| Crystal | Space group | Case | Method | Remark | Highest zone-center phonon [cm⁻¹] | measured |
|---|---|---|---|---|---|---|
| MgTeSe4 | P2/c, No. 13 | - | r²SCAN | without LO-TO splitting | 267 | - |
| AlGe2Sb | I-42d, No. 122 | +0.8% (001) biaxial strain | CHGNet 0.3.0 (machine-learned potential) | doubtful: it relaxed to a cell whose proportions differ from the given one's by over 8%; without LO-TO splitting | 307 | - |
| CrB-type yttrium monosilicide | Cmcm, No. 63 | +1.6% [100] uniaxial strain, lateral dimensions fixed | r²SCAN | without LO-TO splitting | 332 | - |
| Tl2RbKO2 | Cm, No. 8 | - | r2SCAN+D3(BJ) | without LO-TO splitting | 376 | - |
| Sc3InN2As2 | P3m1, No. 156 | - | PBEsol | without LO-TO splitting | 559 | - |
| AlInZr4 | P-6m2, No. 187 | - | HSE06 | without LO-TO splitting | 279 | - |
| MnRhPtGa | F-43m | on the lattice of MnRhPtAl | r²SCAN | without LO-TO splitting | 242 | - |
| alpha-cristobalite germanium dioxide | P4_12_12, No. 92 | +3% (110) biaxial strain | PBEsol | without LO-TO splitting | 916 | unstrained GeO2 (rutile-type, P42/mnm): highest zone-centre phonon 873 cm⁻¹ (300 K, micro-Raman spectroscopy) |
| Y2SSe2 | Immm, No. 71 | - | WC | without LO-TO splitting | 268 | - |
| NiPt3 | Pm-3m | on the lattice of TaPt3 | EAM (force field) | without LO-TO splitting | 141 | - |
| IrLiRb2I6 | P-3m1, No. 164 | at a pressure of 4 GPa | PBEsol | without LO-TO splitting | 309 | - |
| BiScBa2O6 | R-3, No. 148 | - | HSE06 | doubtful; without LO-TO splitting | 733 | - |
| Al2In2P3Sb | R3m, No. 160 | - | PET-MAD-S 1.6 (machine-learned potential) | without LO-TO splitting | 436 | - |
| platinum silicide (PtSi) | Pm-3m, No. 221 | - | LDA | without LO-TO splitting | 110 | - |
| copper germanium telluride (Cu2GeTe3) | Imm2, No. 44 | -2.25% [001] uniaxial strain, lateral dimensions fixed | PET-OMat-S (machine-learned potential) | without LO-TO splitting | 214 | - |
| AlLuK2O4 | P2/m, No. 10 | - | MACE-MPA-0+D3(BJ) (machine-learned potential) | without LO-TO splitting | 577 | - |
| Rh3CaSiGe | P-6m2, No. 187 | - | PBEsol | without LO-TO splitting | 404 | - |
| Ga2InPAs2 | P3m1, No. 156 | - | r²SCAN | without LO-TO splitting | 355 | - |
| Al3InN2As2 | Cm, No. 8 | in the unit cell of GaAl3N2As2 | PBEsol | without LO-TO splitting | 649 | - |
| wolframite-type scandium tantalate | - | -1% strain applied along the [010] axis | PBEsol | without LO-TO splitting | 819 | - |
| Hg7S2Te5 | R3m, No. 160 | - | PBEsol | without LO-TO splitting | 246 | - |
| GaCu2BS4 | I-4, No. 82 | +3% strain applied along the [100] axis | HSE06 | without LO-TO splitting | 637 | - |
| YAu | Cmcm | - | r²SCAN | without LO-TO splitting | 156 | - |
| AuAgRb2S2 | P-6m2, No. 187 | - | PBEsol | without LO-TO splitting | 216 | - |
| Zr3C2 | P-3m1, No. 164 | +1.5% (11-20) biaxial strain | r²SCAN | without LO-TO splitting | 556 | - |
| VCsI3 | P6_3/mmc, No. 194 | - | MACE-MPA-0 (machine-learned potential) | not the ground state; without LO-TO splitting | 213 | - |
| ZnSnP2 | P-4m2 | - | PBEsol | without LO-TO splitting | 330 | - |
| Mg2Sr3BaAs4 | Cm, No. 8 | -0.75% strain applied along the [001] axis | r²SCAN | without LO-TO splitting | 275 | - |
| HfO2 | P42/nmc | at 2.5 GPa | r²SCAN | without LO-TO splitting | 695 | HfO2 (P21/c) at ambient pressure: highest zone-centre phonon 773 cm⁻¹ (Raman scattering) |
| ω-Nb | P6/mmm | +3% uniaxial strain along [1-100] | PBEsol | without LO-TO splitting | 195 | - |
| BSe | R-3m | - | r2SCAN+D3(BJ) | without LO-TO splitting | 1044 | - |
| NbAl2Mn3 | P4/mmm | on the lattice of HfAl2Mn3 | HSE06 | without LO-TO splitting | 246 | - |